{"compound": "hausmannite (Mn3O4)", "system": "S substitutional on O, 1 in every 16 substituted", "method": "DFT (PBE)", "remark": "not the ground state", "total spin magnetic moment of the cell [μB]": 51.92, "highest spin moment of any atom [μB]": 3.929}
{"compound": "trigonal ordered In0.5Al0.5As0.5P0.5", "space_group": "P3m1, no. 156", "method": "r2SCAN meta-GGA", "a-axis lattice constant [Å]": 4.086, "cell parameter along the c axis [Å]": 6.709}
{"compound": "TaNbW2Se8", "space_group": "Pmm2", "method": "optB88-vdW", "volume per atom [Å³ per atom]": 22.3}
{"compound": "rhombohedral ScNbC2", "space_group": "R-3m, no. 166", "system": "(11-20) face, thickness t = 9.6 Å", "method": "r2SCAN meta-GGA", "vacuum work function [eV]": 3.44}
{"compound": "epsilon-Ti2N", "space_group": "P42/mnm, no. 136", "system": "neutral interstitial N, 24-site supercell, μ_Ti at the Ti-rich limit", "method": "MACE-MPA-0 (machine-learned potential)", "energy of formation [eV]": 2.55}
{"compound": "vacancy-ordered double perovskite Cs2TiCl6", "system": "(111) face, thickness t = 17.6 Å", "method": "HSE06 hybrid DFT", "theoretical band gap [eV]": 3.69, "observed": "Cs2TiCl6 (Fm-3m): optical gap 2.54 eV (film, optical absorption onset)"}
{"compound": "Si-XII", "system": "substitutional Al (site 2 of 2), 1 in every 32 substituted", "method": "r2SCAN meta-GGA", "ΔE_sub [eV]": 0.76}
{"compound": "NiB", "space_group": "Cmcm", "system": "(100) surface, 5.8 Å film", "method": "DFT (PBE)", "vacuum work function [eV]": 5.08}